Simulation summary

r²SCAN+rVV10 predicts that YBiO₄ (space group Fddd) (spin-restricted) has a volume of 12.7 Å³ per atom.

DFT-r2SCAN predicts that La2Ir9Pb2B4 (space group P6/mmm) has a density of 14.15 g/cm³, an energy above competing phases of 7 meV/atom, a cohesive energy of 6.54 eV/atom and a states at Fermi level of 0.33 per eV per atom.

In experiments on CeN (Fm-3m), the density is 8.09 g/cm³ (X-ray density) and the cohesive energy is 293 kcal/mol (six-coordinate structure). DFT-r2SCAN predicts that CeN (space group Fm-3m) has a density of 7.81 g/cm³, an energy above competing phases of -166 meV/atom, a cohesive energy of 6.08 eV/atom and a states at Fermi level of 0.88 per eV per atom.

DFT-r2SCAN predicts that Sr2Ag(BO3)2 (space group C2/m) has a density of 4.80 g/cm³, an energy above competing phases of 13 meV/atom and a cohesive energy of 5.76 eV/atom.

DFT-r2SCAN predicts that Ca2Pt2Si (space group C2/c) has a volume of 20.7 Å³ per atom.

r²SCAN+rVV10 predicts that Ca₂OsC (space group Immm) has a magnetic moment of 0.00 μB per atom.

DFT-PBE gives CeFe₅Al₄ (space group R-3m) a density of 6.80 g/cm³, an energy above competing phases of 140 meV/atom, a cohesive energy of 4.47 eV/atom and a states at Fermi level of 0.64 per eV per atom.

DFT-r2SCAN predicts that Tl₂MnVCl₆ (space group Fm-3m) has a density of 4.88 g/cm³, an energy above competing phases of 29 meV/atom and a cohesive energy of 3.46 eV/atom.

DFT-r2SCAN gives HfNiBe₄ (space group P-6m2) a formation energy of -0.35 eV per atom.

Experiment gives Na4SiO4 (P-1) a volume of 12.71 Å³/atom (diffraction). Experiment gives Na4SiO4 (monoclinic) a formation enthalpy of -2101.2 kJ/mol (298 K). a learned potential, on a structure that the potential relaxed and DFT didn't gives tetrasodium orthosilicate (space group I-4) a volume by a learned potential, on a structure that it relaxed and DFT didn't of 15.19 Å³ per atom, a formation energy by a learned potential, on a structure that it relaxed and DFT didn't of -2.217 eV per atom and an energy above rivals by a learned potential, on a structure that it relaxed and DFT didn't of 163 meV per atom.

DFT-r2SCAN gives Sr₄P₃ (space group I-43d) a formation energy of -1.22 eV per atom.

r²SCAN+rVV10 gives CsMnO₂ (space group Cmcm) a shear modulus of 14 GPa and a Young's modulus of 36 GPa.